In the lab, LuN (Fm-3m) shows a volume of 13.53 Å³/atom (diffraction). Calculations on rock-salt LuN with BLYP yield a V/N of 14 Å³ per atom.
As measured, Cu2ZnSiS4 (Pmn21) has a volume of 18.26 Å³/atom (296 K, diffraction). Calculations on orthorhombic Cu2ZnSiS4 with OFR2 yield a V/N of 18 Å³ per atom.